{"formula": "(110)-oriented B2 MnPd surface", "sg": "Pm-3m", "case": "d_slab = 4.3 Å", "xc": "r²SCAN", "remark": "not the ground state", "net moment [μB per atom]": 2.36}
{"formula": "LaCo2As2", "sg": "I4/mmm", "experiment": "net moment = 0.176 μB/atom (with 1.98 Co atoms per formula unit, at 10 K, from the magnetisation in a field, on a polycrystal)", "xc": "GGA-PBE", "net moment [μB per atom]": 0.33}
{"formula": "(100)-oriented monoclinic Co4Pt2Ni surface", "sg": "C2/m", "case": "d_slab = 4.2 Å", "xc": "optB88-vdW", "net moment [μB per atom]": 1.30}
{"formula": "Ag2CeYSe4", "sg": "C2/m", "case": "(100) surface, 12.3 Å film", "xc": "PBE0", "net moment [μB per atom]": 0.12}
{"formula": "HfVN2", "sg": "P-6m2", "case": "(11-20) surface, 3.6 Å film", "xc": "LDA", "net moment [μB per atom]": 0.33}
{"formula": "tetragonal MnFeSe2", "sg": "P-4m2", "case": "2D slab, 4 ML", "xc": "rev-vdW-DF2", "net moment [μB per atom]": 0.66}
{"formula": "(10-10)-oriented NiAs-type CrTe surface", "case": "d_slab = 3.5 Å", "xc": "revPBE", "net moment [μB per atom]": 2.00}
{"formula": "HfCoNiSi2", "sg": "I-4m2", "xc": "GGA-PBE", "net moment [μB per atom]": 0.13}
{"formula": "(100)-oriented monoclinic Pd2Ni3 surface", "sg": "C2/m", "case": "d_slab = 7.4 Å", "xc": "r²SCAN", "net moment [μB per atom]": 0.67}
{"formula": "MnCoSi", "sg": "Pnma", "case": "(001) surface, 6.8 Å film", "xc": "GGA-PBEsol", "net moment [μB per atom]": 1.25}
{"formula": "Cr2Br3Cl3", "case": "2D slab", "xc": "GGA-PBE", "net moment [μB per atom]": 0.75}
{"formula": "TiBiAl2O6", "sg": "R3", "xc": "r²SCAN", "net moment [μB per atom]": 0.10}
{"formula": "Al2MnCu", "sg": "P4/mmm", "xc": "r²SCAN", "net moment [μB per atom]": 0.66}
{"formula": "cubic Fe4AlGaO8", "sg": "F-43m", "xc": "rSCAN", "net moment [μB per atom]": 1.29}
{"formula": "CoCuAl", "case": "film with its surfaces parallel to the (100) planes, around 7 angstroms thick, outermost aluminum swapped out for tin", "xc": "vdW-DF", "net moment [μB per atom]": 0.14}
{"formula": "(0001)-oriented trigonal VGaSb surface", "sg": "P3_112", "case": "d_slab = 4.6 Å", "xc": "GGA-PBEsol", "net moment [μB per atom]": 0.00}
{"formula": "(110)-oriented tetragonal CoPdNi surface", "sg": "I4mm", "case": "d_slab = 3.7 Å", "xc": "GGA-PBEsol", "net moment [μB per atom]": 1.02}
{"formula": "rhombohedral NiClI", "sg": "R3m", "case": "2D slab, 1L", "xc": "MS2", "net moment [μB per atom]": 0.67}
{"formula": "Fe2GeSi", "sg": "P21", "case": "(001) surface, 9.2 Å film", "xc": "GGA-PBE", "net moment [μB per atom]": 0.80}
{"formula": "tetragonal MnAu2", "sg": "I4/mmm", "experiment": "saturation moment per atom = 1.13 μB (tetragonal, in a saturating field, field-induced ferromagnetic state, fields up to 300 kOe, pulsed-field magnetization)", "xc": "GGA-PBE", "net moment [μB per atom]": 1.34}
{"formula": "Co", "case": "film with its surfaces parallel to the (111) planes, around 8 angstroms thick, outermost cobalt swapped out for ruthenium", "xc": "LDA", "net moment [μB per atom]": 0.55}
{"formula": "(110)-oriented cubic NbMn2Al surface", "sg": "Fm-3m", "case": "d_slab = 8.5 Å", "xc": "GGA-PBE", "net moment [μB per atom]": 0.82}
{"formula": "(110)-oriented orthorhombic FeCoNi2 surface", "sg": "Pmmm", "case": "d_slab = 4.0 Å", "xc": "GGA-PBEsol", "net moment [μB per atom]": 1.44}
{"formula": "CrSi", "sg": "P213", "case": "(001) surface, 6.9 Å film", "xc": "GGA-PBE", "remark": "doubtful", "net moment [μB per atom]": 0.04}